Simulation summary

When B6Ni12Y (R-3m) is calculated with DFT-PBE, the unit-cell edge length a is 9.472 Å and the lattice parameter c is 7.367 Å.
When HfZrTiN3 (P3m1) is calculated with DFT-PBE, the density of states within about 0.2 eV of the Fermi energy is 0.357 states/eV per atom.
We ran DFT-r2SCAN on Se (C2/m) (P = 4.5 GPa) and found that its V/N is 21.4 Å³/atom. In the lab, Se (P21/c) at ambient pressure shows a volume of 29.25 Å³/atom (150 K, diffraction).
When O6SnSr2Ti (I4/m) (-1.2% isotropic strain within the (001) plane) is calculated with DFT-PBE, the V/N is 12.7 Å³/atom.
When hexagonal GaInO3 (P6_3/mmc) is calculated with DFT-PBE, the theoretical electronic band gap is 1.59 eV. In the lab, GaInO3 (β-Ga2O3 type, C2/m) shows a band gap of 3.3 eV (approximate).
We ran rSCAN on rutile-type F2Fe (+2% isotropic strain within the (001) plane) and found that its net magnetization is 0.00 μB/atom. In experiments on F2Fe (amorphous), the saturation moment per atom is 1.3 μB (film, approximate; saturated at high field, below 21 K, magnetization).
When CGeW2 (R-3m) is calculated with DFT-PBEsol, the ΔE_f is 0.12 eV atom⁻¹.
When ordered InAs0.625Sb0.375 (Pm) (+3% isotropic strain within the (100) plane) is calculated with DFT-PBE, the strain energy E_s is 14.58 meV atom⁻¹ and the average of the two in-plane principal stresses (tension taken as positive) is 2.351 GPa.
When Br6Cs3Y (Fm-3m) is calculated with DFT-PBEsol (remark: doubtful), the harmonic mean of the directional hole effective masses is 2.438 mₑ.
When LiAg3 (I4/mmm) (+1.5% biaxial strain in the (001) plane, other dimensions held) is calculated with DFT-PBEsol, the theoretical electronic band gap is 0.00 eV.
When Li2NaSb (Fm-3m) is calculated with DFT-PBEsol, the ΔE_f is -0.61 eV atom⁻¹.
When AgAuCo2In8 (P422) is calculated with PET-OMat-S (machine-learned potential), the ΔE_f is 0.01 eV atom⁻¹.
We ran HSE06@PBE on Ruddlesden-Popper O4SnSr2 (I4/mmm) and found that its theoretical minimum direct band gap is 4.527 eV. As measured, O4SnSr2 (Cmce) has an optical gap of 4.6 eV (roughly, at an unstated temperature, by optical absorption).
When ordered CdSe0.5Te0.5 (R3m) (+1.5% isotropic strain within the (0001) plane) is calculated with DFT-PBEsol (remark: doubtful: the gap is so narrow that the bands may be crossed or inverted), the theoretical electronic band gap is 0.09 eV.
We ran GFN1-xTB (tight binding) on SnGeSi4N8 (Pm) and found that its V/N is 11.8 Å³/atom.
When ordered Hf0.25Zr0.75O2 (P-42m) (-1% isotropic strain within the (110) plane) is calculated with DFT-PBEsol, the relative change in the (110) interplanar spacing is 0.824 %.
When AlBiO3 (R3m) (P = 2.5 GPa) is calculated with PBEsol+D3(BJ), the harmonic mean of the directional hole effective masses is 1.382 mₑ.
When Ru3Si3VZr2 (Amm2) (+4.5% axial strain in the [001] direction) is calculated with SevenNet-0 (machine-learned potential), the strain energy E_s is 13.14 meV atom⁻¹ and the applied uniaxial stress (σ > 0 for tension) is 6.271 GPa.
When Ag2Au3In2Sn3 (Pm) is calculated with DFT-r2SCAN, the unit-cell edge length a is 5.817 Å, the lattice parameter b is 4.103 Å, the lattice parameter c is 9.931 Å, the volumetric mass density is 10.19 g/cm³, the average nearest-neighbor distance is 2.858 Å and the conventional-cell β is 106.9 °.
We ran SCAN on L10 TiGa (P4/mmm) (+2.4% biaxial strain in the (001) plane) and found that its density of states within about 0.2 eV of the Fermi energy is 0.671 states/eV per atom, its ⟨v_F⟩ is 4.544 10⁵ m/s, its strain energy E_s is 10.70 meV atom⁻¹ and its average of the two in-plane principal stresses (tension taken as positive) is 4.585 GPa.
We ran revPBE on ordered Ga0.5Al0.5As (Ima2) (remark: doubtful: it includes the strain energy of another functional's geometry) and found that its ΔE_f is -0.42 eV atom⁻¹.
We ran PET-OMAD-S (machine-learned potential) on CHf3N3Zr (Pm) (+0.8% axial strain in the [100] direction) and found that its V/N is 11.8 Å³/atom.
When ordered Si0.5Ge0.5 (P3m1) is calculated with DFT (LDA), the Debye temperature Θ_D from the average sound velocity is 468.3 K.
We ran DFT-PBE on Al3AsN2 (P3m1) and found that its V/N is 13.9 Å³/atom.
We ran HSE06@PBE on C6Si5Sn (P3m1) and found that its theoretical minimum direct band gap is 3.374 eV.
When ordered Sn0.25Si0.75O2 (Immm) is calculated with MACE-MPA-0+D3(BJ) (machine-learned potential), the K_0 is 262 GPa.
When Ni2Pt (Immm) (-3% axial strain in the [100] direction) is calculated with DFT-PBEsol, the density of states within about 0.2 eV of the Fermi energy is 1.507 states/eV per atom, the ⟨v_F⟩ is 2.739 10⁵ m/s, the spin polarisation of the electronic states near the Fermi level is -67.95 %, the largest atomic spin magnetic moment is 0.703 μ_B, the strain energy E_s is 11.97 meV atom⁻¹ and the applied uniaxial stress (σ > 0 for tension) is -11.10 GPa.
We ran DFT-PBEsol on B4Fe7Ni (Cmm2) and found that its net magnetization is 0.99 μB/atom.
We ran SevenNet-0 (machine-learned potential) on ordered Sn0.5Si1.5GeC (Pm) and found that its K_0 is 97 GPa.
When HgS6Zn5 (Pm) is calculated with DFT-r2SCAN, the V/N is 20.5 Å³/atom.
When AlB3N2Sb2 (P3m1) is calculated with DFT-r2SCAN, the ΔE_f is 0.29 eV atom⁻¹.
We ran revPBE on ordered Sr0.5Ca0.5TiO3 (I4mm) (remark: doubtful: it includes the strain energy of another functional's geometry) and found that its ΔE_f is -3.08 eV atom⁻¹.